Simulation summary

Crystal & Space group & System & Theory & Result & experiment \\
\hline
MgH2P2O5 & Fdd2 & - & PBE & volume 23 Å³ per atom & - \\
TiCo2O4 & Cmmm & - & r²SCAN+U+rVV10 & density 5.04 g/cm³; energy above competing phases 98 meV/atom & TiCo2O4 (spinel, Fd-3m): density 5.12 g/cm³ (X-ray density) \\
HgBrCl & Pnma & - & r²SCAN+rVV10 & formation energy -0.7 eV per atom & - \\
Ga2MnN3 & Imm2 & - & r²SCAN & volume 12 Å³ per atom & - \\
In3Au2Sb & Pn-3m & - & r²SCAN & net magnetic moment 0.0 μB per atom & - \\
TcVBr6 & R-3 & - & r²SCAN+U+rVV10 & largest atomic moment 2.46 μB; magnetisation 0.00 T; lead of parallel spins over the best other order -34 meV per magnetic atom & - \\
Ga2Os5Hf3 & R-3m & - & r²SCAN & volume 16 Å³ per atom & - \\
SrCaCu & P-62m & - & r²SCAN & volume 32 Å³ per atom & - \\
Ba9Sr11O20 & P4/mmm & - & r²SCAN & volume 19 Å³ per atom & - \\
RuKO4 & I4_1/a & - & PBE & density 3.12 g/cm³; energy above competing phases -81 meV/atom; cohesive energy 4.52 eV/atom; states at Fermi level 0.87 per eV per atom & density 3.32 g/cm³ \\
Pt3V2 & C2/m & - & r²SCAN+D4 & density 15.76 g/cm³; energy above competing phases 45 meV/atom; states at Fermi level 0.79 per eV per atom & - \\
SnTiSb & Fddd & - & r²SCAN & volume 22 Å³ per atom & volume 21.56 Å³/atom (diffraction) \\
Hf6ScLu2 & C2/m & - & r²SCAN & volume 24 Å³ per atom & - \\
CeRb2Cl6 & Fm-3m & - & PBE & net magnetic moment 0.0 μB per atom & - \\
NiAgSr3O5 & Imm2 & - & r²SCAN linear response, Monte Carlo & Néel temperature by linear response 29 K & - \\
Cu2ZrP2 & P-3m1 & - & r²SCAN & density 6.04 g/cm³; energy above competing phases -79 meV/atom; cohesive energy 4.83 eV/atom; states at Fermi level 0.11 per eV per atom & - \\
Ba3MgN & P63/mmc & - & r²SCAN & density 3.82 g/cm³; cohesive energy 2.90 eV/atom; states at Fermi level 0.716 per eV per atom & - \\
CoYLiH5 & P4/nmm & - & r²SCAN & volume 10 Å³ per atom & - \\
Bi2OCl2F2 & C2/m & (100) surface plane & r²SCAN+rVV10 & ionization potential 7.6 eV & - \\
Ga2Ni5Te4 & P-3m1 & - & r²SCAN+rVV10 & formation energy -0.2 eV per atom & - \\
V2O5 & C2/m & - & r²SCAN & formation energy -2.4 eV per atom & V2O5 (orthorhombic, Pmmn): formation enthalpy -1551 kJ/mol, or -2.296 eV/atom (298 K) \\
SrCsBr3 & P4/mbm & - & optB86b-vdW & formation energy -2.1 eV per atom & - \\
TaGaF6 & P-1 & - & r²SCAN & largest atomic moment 0.84 μB; magnetisation 0.22 T; lead of parallel spins over the best other order 1 meV per magnetic atom & - \\
Be3Tl2S4 & Ibam & - & r²SCAN+rVV10 & formation energy -0.9 eV per atom & - \\